Computed values

| Crystal | Space group | Case | observed | Functional | Result |
|---|---|---|---|---|---|
| IrLaSbH$_2$ | #194 | - | - | r²SCAN | calculated density 9.61 g/cm³; E$_{coh}$ per atom 4.48 eV per atom; total density of states (TDOS) at E$_F$ 0.26 per eV per atom |
| Cs$_2$S$_2$O$_7$ (cesium pyrosulfate) | #5 | - | - | r²SCAN | net magnetization 0.00 μB/atom |
| Ti$_2$NiS$_4$ | #8 | - | - | HSE | computed E$_g$ (direct) 0.32 eV |
| CuK$_3$O$_2$ | #139 | - | - | HSE | computed E$_g$ (direct) 2.93 eV |
| CuMn$_2$RbAs$_2$ | #139 | - | - | r²SCAN | net magnetization 0.00 μB/atom |
| Ta$_7$Ni$_2$C$_4$S$_6$ | #166 | - | - | r²SCAN+rVV10 | computed E$_{gap}$ 0.00 eV |
| RbSb$_4$F$_{13}$ | #1 | - | - | HSE | computed E$_g$ (direct) 5.74 eV |
| Tl$_4$Na$_2$SCl$_4$ | #128 | - | - | r²SCAN+rVV10 | computed E$_{gap}$ 1.56 eV |
| LiAg2I3 | Cmme | - | - | r²SCAN+rVV10 | atomic volume 31.1 A^3/atom |
| CeBa$_3$S$_7$ | #44 | - | - | HSE | computed E$_g$ (direct) 2.12 eV |
| W$_5$Zn$_3$N$_8$ | #160 | - | - | r²SCAN | largest atomic magnetic moment 1.07 μ_B; saturation magnetisation μ_0M_s 0.15 T; modulus of the electron spin polarization P(E$_F$) 28 %; energy gain of the FM state over the most stable alternative spin configuration 9 meV per magnetic atom |
| Co$_2$B$_2$O$_5$ (cobalt pyroborate) | #2 | - | - | r²SCAN | largest atomic magnetic moment 2.57 μ_B; saturation magnetisation μ_0M_s 0.00 T; energy gain of the FM state over the most stable alternative spin configuration -7 meV per magnetic atom |
| FeBaTeO$_6$ | #149 | - | - | a learned potential, on a structure that the potential relaxed and DFT didn't | volume of the MLFF-optimized structure without DFT optimization 14.25 A^3/atom; formation energy from a machine-learning potential on its own relaxed structure without DFT relaxation -1.825 eV per atom; MLP-predicted formation energy with respect to competing phases for a structure relaxed by the MLP only, without DFT 23 meV per atom |
| AuPb$_2$I$_7$ | #2 | - | - | HSE | computed E$_{gap}$ 1.41 eV |
| CoFe$_5$Mn$_4$ | #99 | - | - | r²SCAN | formation enthalpy -0.03 eV per atom |
| Cs$_2$SeCl$_6$ (cesium hexachloroselenate) | #225 | - | - | GGA-PBE | calculated density 3.05 g/cm³; formation energy with respect to competing phases -99 meV per atom; E$_{coh}$ per atom 2.62 eV per atom |
| NiPb$_2$F$_6$ | #139 | - | - | r²SCAN | computed E$_g$ (direct) 3.11 eV |
| FeGe$_2$ (iron digermanide) | #140 | - | ordered moment = 1 μB (for Fe, 4.2 K, approximate) | r²SCAN | largest atomic magnetic moment 2.08 μ_B; saturation magnetisation μ_0M_s 0.00 T; modulus of the electron spin polarization P(E$_F$) 0.0 %; energy gain of the FM state over the most stable alternative spin configuration -68 meV per magnetic atom |
| OsOCl$_3$ | #136 | - | - | r²SCAN+rVV10 | net magnetization 0.00 μB/atom |
| MgHg2Cl6 | C2/m | - | - | r²SCAN | formation enthalpy -1.18 eV per atom |
| Eu$_2$SrCl$_6$ | #164 | gap: HSE06, wavelength: 589, thickness: 500 | - | r²SCAN with independent particles and HSE06's gap | high-frequency dielectric constant ε$_∞$ in the independent-particle approximation 2.92 |
| TlKSe$_2$ | #140 | - | - | HSE | computed E$_{gap}$ 1.85 eV |
| Ba2La3As4 | R-3m | compare: mixture | - | DFT-LDA | V$_{LDA}$ 33.74 A^3/atom; formation energy in the local density approximation -1.307 eV per atom |
| Li4Co3H12 | Im-3m | - | - | r²SCAN | net magnetization 0.05 μB/atom |
| MnCaNI | #164 | - | - | r²SCAN+rVV10 | atomic volume 20.6 A^3/atom |
| antiperovskite K$_3$OCl | - | compare: mixture | - | BEEF-vdW | energy of formation ΔE$_f$ at the BEEF-vdW level -1.485 eV per atom; formation energy uncertainty from the BEEF-vdW ensemble 0.212 eV per atom; ensemble uncertainty of the reaction energy for formation from the competing phases 26 meV per atom; fraction of ensemble samples in which its formation from the competing phases is energetically favourable 25 % |
| K$_2$O (potassium oxide) | #14 | - | K2O (Fm-3m): volume = 22.22 Å³/atom (diffraction) | r²SCAN | atomic volume 22.2 A^3/atom |
| Na5Mn4O10 | P1 | - | - | r²SCAN+U | computed E$_g$ (direct) 1.77 eV |
| GaAu$_2$Ca | #63 | - | - | r²SCAN | net magnetization 0.00 μB/atom |
| HgBi$_2$Te$_4$ | #186 | - | - | r²SCAN+rVV10 | formation enthalpy -0.19 eV per atom |
| CdMg$_4$S$_5$ | #82 | - | - | HSEsol | formation enthalpy -1.41 eV per atom |
| Cs$_4$Mo$_2$O$_9$ | #1 | - | - | r²SCAN+U | formation enthalpy -2.02 eV per atom |